formula & symmetry & case & functional & remark & result & measured \\
\hline
TiPt4Ni3Si8 & Pm & Co substituting for Pt (site 2 of 4), 1 in 8 & optPBE-vdW & doubtful: it includes the strain energy of another functional's geometry & substitution energy 0.46 eV & - \\
La$_{4}$Ir$_{3}$Cu & Pmm2 & neutral vacancy on the La sublattice (next to 4 Cu and 3 Ir), 32-atom cell, from the pure elements & hybrid DFT (HSE06) & doubtful: it includes the strain energy of another functional's geometry & defect formation energy 3.05 eV & - \\
Bi$_{2}$TeSe$_{2}$ & Cm & - & GFN1-xTB (tight binding) & - & volume 27.1 Å³ per atom & Bi2TeSe2 (R-3m): volume 29.43 Å³/atom (diffraction) \\
CaMgAl & P$\bar{6}$2m & Ge-for-Al substitution (next to 6 Ca and 3 Mg), 1 in 9 & DFT (r2SCAN) & doubtful: the k-mesh, or the interpolation on it, may be too coarse & lattice constant a 8.014 Å; lattice constant c 4.080 Å & - \\
BSi$_{2}$P & I$\bar{4}$2d & - & PBEsol+D3 & - & volume 15.0 Å³ per atom & - \\
LiAgC2 & P-6m2 & (11-20) surface, 9.4 Å film & HISS & - & calculated band gap 2.85 eV & - \\
TlInSe & - & (100)-oriented slab, about 11 Å thick (on the ordered crystal's own axes), with Ag for the outermost Tl & hybrid DFT (HSE06) & - & calculated band gap 0.70 eV & - \\
Ca$_{2}$Mg$_{4}$Zn & R$\bar{3}$m & - & DFT (PBEsol) & - & volume 24.8 Å³ per atom & - \\
InAl$_{2}$Se$_{3}$ & C2/m & - & rev-vdW-DF2 & - & energy of formation -0.63 eV per atom & - \\
MgSnGeO$_{3}$ & Cm & - & DFT (r2SCAN) & - & calculated band gap 2.12 eV & - \\
YFe$_{4}$Si$_{2}$(100) surface & P4$_{2}$/mnm & 3.5 Å film & DFT (PBEsol) & - & density of states within about 0.2 eV of the Fermi level 0.802 states/eV per atom; largest spin moment on one atom 2.436 μB & - \\
Sc$_{3}$Ni$_{7}$P$_{4}$ & C2/m & Cu-for-Ni substitution (site 2 of 4), 1 in 14 & hybrid DFT (HSE06) & - & density of states within about 0.4 eV of the Fermi level 0.364 states/eV per atom & - \\
ordered Ta$_{0.5}$Nb$_{0.5}$N & P$\bar{3}$m1 & - & DFT (LDA) & - & density of states within about 0.4 eV of the Fermi level 0.275 states/eV per atom & - \\
Ru$_{2}$NiAl$_{3}$ & P4/mmm & - & r2SCAN+rVV10 & - & density of states within about 0.2 eV of the Fermi level 0.529 states/eV per atom & - \\
CoTeI & Pmmn & - & PBEsol+DMFT & - & calculated band gap 0.00 eV & - \\
Mo$_{2}$GaC MAX phase & - & Zn-for-Ga substitution, 1 in 8 & hybrid DFT (HSE06) & doubtful: it includes the strain energy of another functional's geometry & substitution energy 0.32 eV & - \\
ordered PtS$_{1.25}$Te$_{0.75}$ & Pm & neutral vacancy on the Pt sublattice (site 1 of 4), 24-atom cell & r2SCAN+rVV10 & - & density of states within about 0.4 eV of the Fermi level 0.334 states/eV per atom & - \\
Pt$_{3}$Sn$_{4}$(110) surface & C2/m & 8.0 Å film & HISS & - & density of states within about 0.2 eV of the Fermi level 0.410 states/eV per atom & - \\
CoNi$_{3}$Ge$_{2}$Si$_{2}$ & Amm2 & neutral H interstitial, 32-atom cell & r2SCAN+SOC & - & density of states within about 0.4 eV of the Fermi level 0.204 states/eV per atom & - \\
HfZrTaSe6 & P3m1 & Nb substituting for Ta, 1 in 4 & r2SCAN+D3(BJ) & - & substitution energy -0.18 eV & - \\
Cr3Si-type Nb$_{3}$Rh & - & Ti-for-Nb substitution, 1 in 24 & DFT (r2SCAN) & - & substitution energy -0.35 eV & - \\
BaCdOPo & P63mc & - & DFT (r2SCAN) & - & calculated band gap 1.21 eV & - \\
BaCuSbSe3 & P21/m & - & HISS & - & mean electron mass 0.28 electron masses & - \\
TaOBr$_{2}$I & C2/m & - & DFT (LDA) & doubtful: it includes the strain energy of another functional's geometry & energy of formation -1.84 eV per atom & - \\